Computed values

- ZrH2 (space group I41/amd): MACE-MPA-0 (machine-learned potential) (remark: doubtful: it relaxed to a cell whose proportions differ from the given one's by over 8%) cell volume per atom 11.8 A^3/atom; vs experiment: ZrH2 (I4/mmm): volume = 9.25 Å³/atom (diffraction)
- hexagonal VSeTe (space group P6̄m2), ordered, space group P6̄m2, 30% unlike pairs: PBE+D3(BJ) cell volume per atom 21.3 A^3/atom